Simulation summary

r²SCAN+rVV10 run on Sn-doped rutile TiO2 (7 Sn replacing Ti in 8 formula units), one quasi-random cell, stress-free, space group Immm, the ideal rutile cell's axes a ≤ b (remark: not checked against measurements) finished: lattice constant a = 4.728 Å, lattice constant b = 4.728 Å, lattice constant c = 3.172 Å, volume per formula unit = 35.46 Å³, largest deviation of a cell angle from 90° = 0.1 degrees
DFT (r2SCAN) run on random bcc W0.75Mo0.25 alloy finished: lattice constant a = 3.165 Å, mean Mo-Mo bond length = 2.739 Å, mean Mo-W bond length = 2.739 Å, mean W-W bond length = 2.742 Å
DFT (PBEsol) run on MgAg2Cd (Fm-3m) finished: lattice constant a = 6.583 Å [measured: a = 6.639 Å (diffraction)]
DFT (PBEsol) run on wurtzite Al0.75Sc0.25N with 8.33% La on the cation sublattice, (0001) film, biaxial strain ε = -3%, one quasi-random cation arrangement in an Al32Sc12La4N48 cell (remark: not checked against measurements) finished: lattice constant a = 3.198 Å, lattice constant c = 5.235 Å